Simulation summary

compound & symmetry & system & experimental value & functional & result \\
\hline
RuOI2 & Immm & - & - & rVV10 & DOS within ~0.2 eV of E$_F$ 0.514 states/eV per atom; average electron speed at the Fermi level 4.984 10⁵ m/s \\
TaW$_2$MoSi$_8$ & Pmmm & - & - & PET-OMat-S (machine-learned potential) & bulk modulus 201 GPa \\
ZrNi4Ga & F-43m & - & - & BEEF-vdW & formation enthalpy -0.42 eV/atom \\
LaRhP & I4$_1$md & - & band gap = 0 eV (a metal, no gap) & MN12-L & computed band gap E$_g$ 0.00 eV \\
TiCr$_5$ & C2/m & - & - & r²SCAN & lattice parameter a 8.681 Å; b-axis lattice constant 4.065 Å; length of lattice vector c 4.984 Å; crystallographic density D$_x$ 7.093 g/cm³; mean distance to the closest neighbouring atom 2.465 Å; conventional-cell β 124.9 deg \\
K2NaIrH6 & Fm-3m & - & - & PET-MAD-S 1.6 (machine-learned potential) & average volume per atom 13.0 A^3/atom \\
CaPd$_2$Sb & R-3m & constrained to the SrPd$_2$Sb lattice & - & r²SCAN & ρ$_{0λ}$ within the basal plane 11.85 10⁻¹⁶ Ω m²; c-axis resistivity–mean free path product 76.38 10⁻¹⁶ Ω m² \\
GaAl$_3$N$_2$P$_2$ & P3m1 & +1.5% equibiaxial strain in (0001) & - & MACE-MPA-0 (machine-learned potential) & total energy per atom referenced to zero strain 3.598 meV atom⁻¹; mean biaxial stress (tension positive) 2.418 GPa \\
Ba$_2$Sc$_2$O$_5$ & C2/m & - & - & r²SCAN & lattice parameter a 11.75 Å; b-axis lattice constant 4.220 Å; length of lattice vector c 6.294 Å; crystallographic density D$_x$ 4.960 g/cm³; mean distance to the closest neighbouring atom 2.129 Å; conventional-cell β 107.4 deg \\
Cs2AgYCl6 & Fm-3m & on the lattice of Cs2AgSbCl6 & - & HSE06+BSE & binding energy E$_b$ of the lowest-energy direct exciton 1.916 eV; first bright exciton energy E$_X$ 4.613 eV; refractive index at 589 nm including excitonic effects 1.845 \\
Pd$_3$Cu$_5$ & Cmmm & +2.4% [001] uniaxial strain & - & r²SCAN & lowest q = 0 optical phonon frequency ν$_{opt}$ (minus sign if imaginary) 65.00 cm⁻¹ \\
MgNiP & P4/nmm & - & - & LDA & average volume per atom 13.7 A^3/atom \\
zincblende CdSe & - & - & CdSe (P63mc): volume = 28.05 Å³/atom (diffraction) & LDA & average volume per atom 27.0 A^3/atom \\
Mg$_2$Zn$_2$S$_3$Te & Amm2 & at 4 GPa & - & DD-r2SCANH & computed E$_g$ (direct) 2.719 eV \\
Cu3In2RhO6 & C2/m & - & - & PET-OMAD-S (machine-learned potential) & isotropic shear modulus μ (Hill approximation) 37.02 GPa; Young's modulus (Voigt–Reuss–Hill average) 102.2 GPa; highest Γ-point phonon frequency of the simulation cell 660.1 cm⁻¹; alloy formation enthalpy from the R-3m parent compounds CuRhO$_2$ and CuInO$_2$ 13.99 meV atom⁻¹; Poisson's ratio (Hill) 0.380; longitudinal acoustic velocity (polycrystalline average) 5.378 km/s \\
C40 CrSi2 & P6222 & +3% uniaxial strain along [11-20] & unstrained CrSi2 (P6422): volume = 12.02 Å³/atom (diffraction) & r²SCAN & average volume per atom 11.8 A^3/atom \\
CsRbCaCl$_4$ & I4mm & - & - & PET-OMat-S (machine-learned potential) & lowest q = 0 optical phonon frequency ν$_{opt}$ (minus sign if imaginary) 10.43 cm⁻¹ \\
ZrInZn$_2$ & I-4m2 & - & - & MS1 & DOS within ~0.2 eV of E$_F$ 0.749 states/eV per atom; average electron speed at the Fermi level 4.562 10⁵ m/s \\
HfPt$_2$Ag & P4/mmm & - & - & HSE & DOS within ~0.2 eV of E$_F$ 0.214 states/eV per atom; average electron speed at the Fermi level 8.919 10⁵ m/s \\
KCaBiI$_6$ & P312 & -0.8% equibiaxial strain in (0001) & - & r2SCAN+D3(BJ)-ATM & computed E$_g$ (direct) 3.248 eV \\
Hf$_4$C$_2$SbP & P-6m2 & - & - & GGA-PBEsol & lowest q = 0 optical phonon frequency ν$_{opt}$ (minus sign if imaginary) 70.89 cm⁻¹; basal-plane resistivity due to electron-phonon scattering at 300 K 39.65 micro-ohm cm; phonon resistivity ρ$_{ph}$ parallel to c at T = 300 K 257.7 micro-ohm cm; e-ph coupling constant 0.666; conduction-electron mean free path at 300 K 3.593 nm \\
CdHg2Zn2Te5 & R3m & - & - & PET-OMAD-S (machine-learned potential) & average volume per atom 31.9 A^3/atom \\
tetragonal MnN & - & +1.6% equibiaxial strain in (001) & - & MACE-MPA-0 (machine-learned potential) & highest Γ-point phonon frequency of the simulation cell 349.4 cm⁻¹; total energy per atom referenced to zero strain 2.871 meV atom⁻¹; mean biaxial stress (tension positive) 3.224 GPa \\
Cu2CdGeTe4 & I-42m & -0.8% uniaxial strain along [001] & - & r2SCAN+D3(BJ)-ATM & total energy per atom referenced to zero strain 0.216 meV atom⁻¹; uniaxial stress (tension positive) -0.298 GPa \\